With MS2, we obtain for AlMo₄C₂As (P6̄m2) (at the lattice parameters of Nb₄AlC₂As) a calculated band gap of 0.00 eV.
With MS-PBEl, we obtain for Ca₃Sr₂Rb (P4/mmm) a calculated band gap of 0.00 eV.
Calculations on InNaS₂ (I4̄2d) with hybrid DFT (HSE06) yield a calculated band gap of 3.09 eV. Experimentally, InNaS2 (R-3m) has a band gap of 2.3 eV.
Calculations on inverse Heusler SnRuMn₂ (F4̄3m) (biaxially strained by -1.5% in the (111) plane, cell otherwise fixed) with r²SCAN+rVV10 yield a calculated band gap of 0.00 eV.
Calculations on Rb₄SiCN₄ (C2/m) with HLE17 yield a calculated band gap of 1.89 eV.
With HSE12s, we obtain for MoVC₂ (R3m) a calculated band gap of 0.00 eV.
Calculations on Cd₂MgSe₂Te (Imm2) with hybrid DFT (HSE06) yield a calculated band gap of 1.91 eV.
With hybrid DFT (HSE06), we obtain for WN (Pm3̄m) a calculated band gap of 0.00 eV.
Calculations on WBiBaKO₆ (F4̄3m) with DFT (r2SCAN) yield a calculated band gap of 2.30 eV.
With hybrid DFT (HSE06), we obtain for FeCaOS (P2₁) (under biaxial strain of -2.4% in the (100) plane) a calculated band gap of 3.05 eV. When unstrained FeCaOS (polar hexagonal layered, CaZnOS type, P63mc) is measured, the band gap is 1.43 eV (powder, diffuse reflectance UV-visible spectroscopy).
With hybrid DFT (HSE06), we obtain for Zn₃NiAl₄ (P4/mmm) a calculated band gap of 0.00 eV.
Calculations on Ti₂TaSiC₄ (P3m1) with OFR2 yield a calculated band gap of 0.00 eV.
Calculations on BCl (P4₂/nmc) (P = 0.5 GPa) with DFT (LDA) yield a calculated band gap of 2.25 eV.
With HLE16, we obtain for Cs2SeCl4Br2 (I4/mmm) a calculated band gap of 2.48 eV.
With mBJ, we obtain for Zn₂MgO₃ (Pmm2) a calculated band gap of 3.12 eV. As measured, Zn2MgO3 (alloy, P63mc) has a band gap of 3.99 eV (film, optical transmission).
With HSE06+D3(BJ), we obtain for 3R-Lu₂CCl₂ a calculated band gap of 1.68 eV.